According to r²SCAN, MnNiAs (P63/mmc, No. 194) has a volume of 14 Å³ per atom.

At the r²SCAN level, β-Li5AlO4 shows a volume of 9 Å³ per atom. Experimentally, it has a volume of 9.35 Å³/atom (diffraction).

According to HSE, ErNbO4 (C2/c) has a volume of 12 Å³ per atom.

According to r²SCAN, Ta2NiC2 (I4/mmm, No. 139) has a volume of 11 Å³ per atom.

According to r²SCAN, double perovskite Ba2ZnWO6 has a volume of 13 Å³ per atom. Experiment gives it a volume of 13.37 Å³/atom (diffraction).

At the r2SCAN+U level, Fe2IrO6 (P42/mnm, No. 136) shows a volume of 10 Å³ per atom.

At the r²SCAN level, HfHg (P4/nmm, No. 129) shows a volume of 21 Å³ per atom.

At the r²SCAN level, Ca2Ga (Fm-3m, No. 225) (no spin) shows a volume of 33 Å³ per atom.

At the r²SCAN level, Bi3O3(OH)F2 (P1, No. 1) (no spin) shows a volume of 15 Å³ per atom.

According to r2SCAN+rVV10, Y2C electride (R-3m, No. 166) has a volume of 23 Å³ per atom. As measured, it has a volume of 22.71 Å³/atom (diffraction).

At the r2SCANh level, CaBeNF (I212121, No. 24) shows a volume of 12 Å³ per atom.

At the r²SCAN level, CaIr (Pm-3m, No. 221) shows a volume of 19 Å³ per atom.